Computed values

C₃GaNb₄ (space group P6₃/mmc) / PET-OMAD-S (machine-learned potential) / V/N: 12.6 Å³/atom
Pt3Al (space group Pm-3m), +0.8% biaxial strain in the (110) plane / SevenNet-0 (machine-learned potential) / V/N: 15.2 Å³/atom
Co2B (space group I4/mcm) / HSE06 / V/N: 8.7 Å³/atom [lab value: volume = 8.85 Å³/atom (diffraction)]
MgPbS2 (space group Pmc21) / AM05 / V/N: 27.4 Å³/atom